Crystal  Symmetry  measured  Theory  Formation energy [eV per atom]
α-SnSe  Pnma, #62  formation enthalpy -88.7 kJ/mol (298.15 K)  RPBE  -0.38
FeB-type ThSi  -  formation enthalpy -126 kJ/mol, or -0.653 eV/atom (298 K)  AM05  -0.76
PtHg2  P4/mmm  formation enthalpy -44.4 kJ/mol (quoted)  optB88-vdW  -0.01
orthorhombic KClO₄  Pnma, #62  formation enthalpy -432.75 kJ/mol (298 K)  r2SCAN+D3  -0.79
SrZrO3  Pnma  formation enthalpy -1768 kJ/mol (orthorhombic perovskite, powder, 298.15 K, emf third-law analysis combined with binary oxide data)  GGA-PBE  -3.29
MgB4  Pnma  formation enthalpy -25.1 kcal/mol (298 K, high-temperature equilibrium)  r2SCAN+D3  -0.18
monoclinic KSb₅S₈  Pc, #7  -  r2SCAN+rVV10  -0.49
cubic Mg₂Ge  -  formation enthalpy -115.2 kJ/mol (cubic, 298 K)  BEEF-vdW  -0.24
Ni2TaAl  Fm-3m  -  PBE0  -0.50
tetragonal HgCl  I4/mmm, #139  formation enthalpy -264.9 kJ/mol for Hg2Cl2 (calomel, tetragonal, 298 K)  LDA  -0.66
orthorhombic GdPd  Cmcm, #63  formation enthalpy -165.2 kJ/mol (powder, direct synthesis calorimetry)  r2SCAN0  -0.92
cubic ErPdBi  F4̄3m, #216  -  rVV10  -0.86
orthorhombic CoP  Pnma, #62  formation enthalpy -30 kcal/mol, or -0.65 eV/atom (orthorhombic, 298 K)  rVV10  -0.48
Ba4Ag3Ge20  Pm-3n  -  optB88-vdW  -0.29
C15 GdRh₂  -  formation enthalpy -196 kJ/mol, or -0.678 eV per atom (give or take 0.017, by direct synthesis calorimetry)  BLYP  -0.78
Cs2KMnF6  Fm-3m  -  revTPSS  -2.70